Simulation summary

Formula; Space group; System; Functional; Remark; Result; measured
LiTaTeO6(11-26) slab; R3, #146; -; r2SCAN+rVV10; -; surface energy 1.57 J m⁻²; -
CaVSiO5; C2/c; -; r2SCAN+U; -; mean atomic volume 11.2 Å³/atom; -
LiYGa4; P-6m2, #187; -; DFT (r2SCAN); -; mean atomic volume 18.4 Å³/atom; volume 18.48 Å³/atom (diffraction)
CaFeP2O7; P-1, #2; -; r2SCAN+U; -; bulk modulus 82 GPa; -
CrZrSbO6; P4_2nm, #102; -; hybrid DFT (HSE06); -; calculated VBM–CBM gap 4.30 eV; -
Mo3S4(3-1-21) slab; R-3, #148; -; DFT (r2SCAN); -; surface energy 0.55 J m⁻²; -
Cs6BaBr8; R-3; -; hybrid DFT (HSE06); -; "calculated minimum direct band gap 5.40 eV; bandgap calculated with spin–orbit coupling (SOC) 5.19 eV"; -
Ir5ZnGa4; P4/mmm; -; DFT (r2SCAN); -; "shear modulus μ 95 GPa; Young's modulus of elasticity 253 GPa"; -
Sc2Co2Al; Immm, #71; -; r2SCAN, with the LDA for the positron; -; bulk positron lifetime 143.2 ps; -
SrGaSn; P6_3/mmc, #194; -; r2SCAN+rVV10; -; bulk modulus 45 GPa; -
Mg2Co3Si; R-3m; (21-31) surface; DFT (r2SCAN); -; surface energy 1.89 J m⁻²; -
ordered Mg0.25Hg0.5Cd0.25Te; I-42m, #121; -; HSE06+D3; -; total magnetic moment per atom 0.00 Bohr magnetons per atom; -
BaLaAuS3; Cmcm, #63; -; r2SCAN+rVV10, without spin-orbit coupling, over all directions; -; average electron effective mass 1.07 m0; -
Fe6CoSi; P4/mmm, #123; interstitial oxygen; DFT (r2SCAN); -; "E_bind (single O interstitial) 0.17 eV; relaxation volume Ω_rel of an interstitial oxygen atom 13.3 Å^3; ΔM_tot of the cell on adding one O atom 1.79 Bohr magnetons"; -
ordered In0.5Al0.5O; R-3m, #166; interstitial chlorine; DFT (r2SCAN); with one O atom pushed out of its site, may include the filling of a band, with the framework broken; E_bind (single Cl interstitial) -2.90 eV; -
KCrF6; R-3, #148; -; r2SCAN+U; the magnetic order is undecided; "max. atomic moment 0.87 Bohr magnetons; volume magnetization μ0M 0.11 T; energetic preference for ferromagnetism over the lowest-lying alternative ordering 0.0 meV per magnetic atom"; -
Th3RuTe2(111) slab; Cmcm, #63; -; r2SCAN+rVV10; -; work function 3.26 eV; -
AgHgSe; C2/m; -; r2SCAN+rVV10; -; "calculated density 8.74 g/cc; atomization energy per atom 2.34 eV per atom"; -
AgCuSe4; P21/m; -; rev-vdW-DF2; -; total magnetic moment per atom 0.00 Bohr magnetons per atom; -
ScNbSi; P4/nmm, #129; -; DFT (r2SCAN); -; mean atomic volume 18.6 Å³/atom; -
Li2Sr3Sn5(110) slab; P4/mbm, #127; -; DFT (r2SCAN); on the Sr side of (110), N next to Sr, H to Sn and Sr; "Ea(NH3* dissociation, r2SCAN) 0.98 eV; ΔE‡_diss from NH3(g) (r²SCAN) 0.19 eV; r²SCAN co-adsorption energy of adjacent NH3 fragments -0.68 eV; transition-state (TS) energy for NH3 splitting at the r2SCAN level 0.191 eV"; -
K2MgZnF6; Fm-3m; -; DD-r2SCANH with spin-orbit coupling; -; calculated VBM–CBM gap 12.27 eV; -
Cd2ZnSe3; Cmc2_1, #36; -; DFT (r2SCAN); -; "shear modulus μ 19 GPa; Young's modulus of elasticity 50 GPa"; -
SrPd5(11-20) slab; P6/mmm, #191; -; DFT (r2SCAN); -; work function 4.04 eV; -
Ta5Ge3B; P63/mcm; (21-30) surface; r2SCAN+rVV10; -; surface energy 2.40 J m⁻²; -
HgZnSe2; R3m; -; r2SCAN+rVV10; -; total magnetic moment per atom 0.00 Bohr magnetons per atom; -
Sc3PN; Cmcm, #63; -; r2SCAN+rVV10; -; "calculated density 3.82 g/cc; energy above the lowest-energy combination of other phases 43 meV/atom; atomization energy per atom 5.79 eV per atom; electronic DOS g(EF) 0.49 per eV per atom"; -
Dy3U2Ru4(109) slab; I4/mmm, #139; -; DFT (r2SCAN); -; work function 3.51 eV; -
SrLaMgRuO6(111) slab; Pc, #7; -; DFT (r2SCAN); -; surface energy 1.41 J m⁻²; -
CsLaZnTe3; Cmcm, #63; -; HSE06+D3; -; formation energy per atom -1.31 eV per atom; -
NiTeO3; Pnma, #62; -; r2SCAN+U+rVV10; -; mean atomic volume 11.6 Å³/atom; -
CsSrP; P4/nmm, #129; -; DFT (r2SCAN); -; formation energy per atom -0.91 eV per atom; -